Simulation summary

| Formula | Space group | measured | Method | Result |
|---|---|---|---|---|
| YLF (YLiF4) | - | - | DFT (PBEsol) | highest Γ phonon frequency (with NAC) 570 cm-1 |
| weissbergite (TlSbS2) | - | a = 6.123, b = 6.293, c = 11.838 Å (on the paper's own axes) | r²SCANh | a-axis length 6.257 Å; b lattice parameter 6.466 Å; c-axis length 11.845 Å; interaxial angle alpha 101.04 deg; unit cell parameter beta 97.61 deg; angle between the a and b axes 104.01 deg |
| SnMnCo2 | Fm-3m | saturation moment per atom = 1.27 μB | r²SCAN+D4 | magnetization M 1.29 μ_B/atom |
| cerussite (PbCO3) | Pnma | band gap = 4.4 eV | hybrid DFT (HSE06) | calculated E_g 4.90 eV |